Formula & Space group & System & Functional & Remark & Result & experimental value \\
\hline
Ca2AgCd3As4 & Pm & - & r2SCAN & - & calculated density 5.78 g/cm³; formation energy ΔE_cp relative to the most competing phases 40 meV/atom; cohesive energy 2.83 eV atom⁻¹; DOS at the Fermi level 0.27 per eV per atom & - \\
Ti6AlGe & P-6m2 & (10-10) slab & r2SCAN & - & γ_surf 2.02 J/m2 & - \\
Y2AlThN4H & I4/mcm & - & r2SCAN & - & G-modulus 106 GPa; Young's modulus 264 GPa & - \\
orthorhombic ruthenium ditelluride & - & - & r2SCAN+rVV10 & - & cell volume per atom 22.9 Å3/atom & volume 22.66 Å³/atom (diffraction) \\
Tb7FeI12 & R-3 & (11-20) slab & r2SCAN+rVV10 & - & CO adsorption energy with the functional used in this calculation -0.55 eV; intramolecular bond distance in adsorbed CO 1.129 angstrom & - \\
Na4O(SO4) & P21 & - & r2SCAN+rVV10 & - & cell volume per atom 14.0 Å3/atom & - \\
Hf2Te3 & P-4m2 & - & rev-vdW-DF2 & - & calculated density 9.48 g/cm³; formation energy ΔE_cp relative to the most competing phases 158 meV/atom; DOS at the Fermi level 0.76 per eV per atom & - \\
SrIr3GaAl2 & P4/nmm & - & r2SCAN+rVV10 & - & ΔH_f -0.82 eV atom⁻¹ & - \\
hexagonal tungsten carbide & - & - & r2SCAN & - & bulk elastic modulus 404 GPa & bulk modulus 384 GPa (multi-anvil XRD equation of state) \\
MgTcSi62 & R3m & - & r2SCANh & the magnetic order is undecided & site magnetic moment (max.) 2.34 μB; J_s 0.03 T & - \\
Cs4BaCl6 & R-3c & - & r2SCAN & - & calculated density 3.30 g/cm³; formation energy ΔE_cp relative to the most competing phases 23 meV/atom; cohesive energy 3.56 eV atom⁻¹ & - \\
Cs4CdAs14 & C2 & - & r2SCAN+rVV10 & - & cell volume per atom 35.9 Å3/atom & Cs4CdAs14 (P21/c): volume 33.59 Å³/atom (200 K, diffraction) \\
delta′-dititanium nitride & I41/amd & - & r2SCAN & - & calculated density 4.83 g/cm³; formation energy ΔE_cp relative to the most competing phases 16 meV/atom; cohesive energy 6.16 eV atom⁻¹; DOS at the Fermi level 0.41 per eV per atom & Ti2N (P42/mnm): density 4.913 g/cm³ (X-ray density) \\
YHf6N9 & R-3 & - & PBEsol & - & cell volume per atom 13.6 Å3/atom & - \\
Zr30BeIn4CBi18 & P-31m & - & r2SCAN & - & ΔH_f -0.47 eV atom⁻¹ & - \\
calcium ferrite-type magnesium aluminate & Pnma & (0 0 1) slab, against: GaN & r2SCAN & - & semi-local DFT ionization potential (IP) 7.68 eV; χ (semilocal DFT) 1.40 eV & - \\
BaBe2WN4 & P31c & - & r2SCAN & - & ΔH_f -1.06 eV atom⁻¹ & - \\
Cd2P5 & F-43m & - & r2SCAN & - & G-modulus 29 GPa; Young's modulus 73 GPa & - \\
Hf3MoN4 & Pm-3m & - & r2SCAN & - & cell volume per atom 11.3 Å3/atom & - \\
sinhalite (MgAlBO4) & - & - & a hybrid's calculation of manganese's light (HSE06 ΔSCF on r2SCAN+U's structure, scaled to measurement) & - & emission energy E_em of Mn²⁺ 1.83 eV & - \\
InGaO3 & Pnma & - & HSE06 & - & calculated band gap 3.44 eV & InGaO3 (β-Ga2O3 type, C2/m): band gap 3.3 eV (approximate) \\
LiCd2GaTe4 & I-4 & - & HSE06 & - & calculated band gap 1.86 eV & - \\
TmYBi2 & R-3m & - & r2SCAN & - & ΔH_f -1.08 eV atom⁻¹ & - \\
KNaLiTlF6 & P21 & - & r2SCAN & - & cell volume per atom 14.4 Å3/atom & - \\
Na6SeS5 & P31m & - & G0W0 with the Bethe-Salpeter equation (from r2SCAN) & - & lowest direct excitonic transition energy from G₀W₀ and the Bethe–Salpeter equation 2.96 eV; calculated excitonic binding energy entering the optical bandgap 0.90 eV & - \\
MgRuSi & Fdd2 & - & r2SCAN & - & ΔH_f -0.34 eV atom⁻¹ & - \\
Sr3MnTi4O12 & P42/nmc & - & r2SCAN+U & - & bulk elastic modulus 191 GPa & - \\
Cu2NiSn & F-43m & (110) surface & r2SCAN & on (110), nearest to Ni & dissociative adsorption barrier of gas-phase H2 (r2SCAN) 0.13 eV & - \\
cadmium hydroxychloride (Cd(OH)Cl) & P63mc & gap: G0W0, wavelength: 589, thickness: 500 & r2SCAN+rVV10 with independent particles and G0W0's gap, at 589 nm & - & refractive index at 589 nm (for photon energies below the direct gap) 1.80; birefringence at 589 nm (if below the direct band gap) 0.014 & - \\
Ca10(O2)(PO4)6 & P-3 & - & r2SCAN & - & hole self-trapping energy 1.63 eV; self-trapped hole level depth 3.17 eV; depth of the self-trapped hole level on O 3.17 eV & - \\
MgSc5Nb6O24 & P1 & - & r2SCAN & - & ΔH_f -3.23 eV atom⁻¹ & - \\
MgZn4Se5 & I-4m2 & - & the study of doping limits (r2SCAN+rVV10, against HSE06's band edges) & - & p-type Fermi level limit above E_v -0.26 eV; n-type Fermi-level pinning position below the conduction band edge -0.04 eV; larger of the n-type and p-type doping limits -0.04 eV & - \\